TiHf₃N₄ [Pm-3m, #221], substitutional vanadium impurity at the Ti site, site fraction 1/4; DFT-PBEsol; average DOS within approximately ±0.4 eV of the Fermi level 0.373 states/eV per atom; DOS spin polarization near EF 5.13 %; total spin moment per cell 1.513 Bohr magnetons; max. atomic spin moment ms 1.484 Bohr magnetons
laitakarite (Bi4Se3) [R-3m], neutral Bi vacancy (next to 3 Bi and 3 Se), 28-atom cell, Se-rich; PBE+D3(BJ); formation energy E_f 0.99 eV
TaGe₂Sb(11-20) surface [R3m, #160], 7.3 Å thick film; PW91 (remark: doubtful: it includes the strain energy of another functional's geometry); surface energy γ 0.54 J/m^2
Al₂TeSe, isolated sheet; DFT-PBEsol (remark: doubtful); VBM depth below vacuum 5.20 eV
alpha-PbO2-type SnO₂(010) surface [Pbcn, #60], 11.7 Å thick film; DFT-HSE06; theoretical electronic band gap 2.44 eV; vs experiment: SnO2 (Pbcn): band gap = 3.74 eV (film, optical transmission)
C [R-3m], sheet, 1 layer; DFT-HSE06 (remark: doubtful); work function 4.30 eV; vs experiment: C (graphene monolayer, P63/mmc): work function = 4.4 eV (monolayer, UPS)
Mo₇TiN₈ [P3m1, #156], neutral missing Mo atom (site 1 of 3), 32-atom supercell, elemental reference states; SevenNet-l3i5 (machine-learned potential); formation energy E_f 1.36 eV
Cu2SO4 [Fddd], sheet, 1 layer; PBE0+D3(BJ)-ATM; theoretical electronic band gap 4.52 eV